Calculated properties

1. ordered Ge₀.₂₅Si₀.₇₅ (space group Pmn2₁), +1.5% biaxial strain in the (010) plane: GGA-PBEsol (remark: without LO-TO splitting) maximum zone-center phonon frequency (no LO-TO splitting) 483 cm^-1 [expt.: Ge0.25Si0.75 (diamond-type random alloy, Fd-3m): highest zone-centre phonon = 502 cm⁻¹ (film, 300 K, Raman scattering)]
2. PdCoOSe (space group R3m): CHGNet 0.3.0 (machine-learned potential) (remark: without LO-TO splitting) maximum zone-center phonon frequency (no LO-TO splitting) 441 cm^-1